Calculated properties

With PBEsol, we obtain for orthorhombic Ti3HfO8 in Pmmm (-0.8% uniaxial strain along [010]) an E(ε) − E(0) of 0.987 meV per atom and a uniaxial stress (tension positive) of -3.203 GPa. With GW (G0W0 from PBE), we obtain for tetragonal lead scandium niobate in P4/mmm a calculated energy band gap of 2.3 eV. In the lab, Pb2ScNbO6 (alloy, Pm-3m) shows a band gap of 3.2 eV (optical absorption edge). With PET-OMAD-S (machine-learned potential), we obtain for hexagonal magnesium oxide in P63/mmc a relative energy vs. the P42/mnm polymorph of 424.7 meV per atom. Calculations on monoclinic VNb2TaO10 in Pm (+2.4% uniaxial strain along [010]) with HSE06 yield a calculated energy band gap of 2.7 eV. With PET-MAD-S 1.6 (machine-learned potential), we obtain for orthorhombic Ge5C3 in Pmm2 (remark: without LO-TO splitting) a highest optical phonon frequency at Γ of 677 1/cm. Calculations on tetragonal BiCaS2F in P4/nmm (on the lattice of SrBiS2F) with PBE+D3(BJ) yield a ⟨dNN⟩ of 2.543 Å and a mean Ca-site bond distance (CN = 4) of 2.403 Å. Calculations on orthorhombic TiZr2HfSe8 in Pmm2 with MACE-MPA-0 (machine-learned potential) yield an E_form of -1.0 eV atom⁻¹. With PBEsol, we obtain for monoclinic V6CN5 in P2/m (+2% biaxial strain in the (001) plane) a V/N of 9 A^3/atom. With MACE-MPA-0 (machine-learned potential), we obtain for monoclinic LiCsH2O2 in Pm an E_form of -1.5 eV atom⁻¹. Calculations on cubic NbHfBaKO6 in F-43m with MACE-MPA-0 (machine-learned potential) yield a lowest q = 0 optical phonon frequency ν_opt (minus sign if imaginary) of 114.2 1/cm. With PBEsol, we obtain for trigonal Sn7Ge2Si7 in P3m1 an E_form of 0.2 eV atom⁻¹. Calculations on a freestanding sheet of In4Te2SeS (+0.75% uniaxial strain along a shortest lattice vector) with PBE yield an in-plane transverse strain of -0.190 %. Calculations on hexagonal Zn7Li in P-6m2 with PBEsol yield a V/N of 14 A^3/atom. Calculations on rhombohedral B2NP in R3m with PET-MAD-S 1.6 (machine-learned potential) yield a Voigt–Reuss–Hill shear modulus of 163.5 GPa, a Young's modulus (Voigt–Reuss–Hill average) of 395.4 GPa, a single-crystal elastic constant C11 of 388.5 GPa, a single-crystal elastic constant C12 of 133.4 GPa, a single-crystal elastic constant C13 of 99.00 GPa and a single-crystal elastic constant C33 of 627.6 GPa. Calculations on tetragonal zirconia in P42/nmc with LDA (remark: doubtful: it includes the strain energy of another functional's geometry) yield an E_form of -3.8 eV atom⁻¹. Experimentally, ZrO2 (phase not stated) has a formation enthalpy of -1097 kJ/mol (298 K). Calculations on monoclinic Ni3PtSiGe3 in Pm with PBEsol (remark: doubtful: it includes the strain energy of another functional's geometry) yield an E_form of -0.4 eV atom⁻¹. With SevenNet-0 (machine-learned potential), we obtain for CoPt2Ni2Si4 in P3m1 (+0.5% uniaxial strain along [0001]) a V/N of 14 A^3/atom. With PBE, we obtain for a sheet of SnSe2 (+3% biaxial strain in its plane) a lowest q = 0 optical phonon frequency ν_opt (minus sign if imaginary) of 103.8 1/cm. With SevenNet-0 (machine-learned potential), we obtain for tetragonal Al2CuIrRu2 in P4/mmm (remark: without LO-TO splitting) a highest optical phonon frequency at Γ of 351 1/cm. With PBE, we obtain for Sc5InN6 in P2/m (+0.8% biaxial strain in the (001) plane) a calculated energy band gap of 0.5 eV. Calculations on ZrTiO4 in Pmn21 (+1% biaxial strain in the (001) plane) with PBEsol yield a longest O bond length in the first coordination shell of 2.090 Å and a strain perpendicular to the (001) plane of -1.614 %. Calculations on hexagonal Cu2TeSe in P-6m2 (-2% biaxial strain in the (0001) plane) with PBE yield a lowest q = 0 optical phonon frequency ν_opt (minus sign if imaginary) of 87.72 1/cm. With PBE, we obtain for PbCd5Se6 in P3m1 an electron band mass of 0.16 mₑ. Calculations on rhombohedral zinc silicon nitride in R3m with PBE+D3(BJ) yield a single-crystal elastic constant C13 of 91.68 GPa, a single-crystal elastic constant C33 of 369.6 GPa and a single-crystal elastic constant C44 of 76.90 GPa.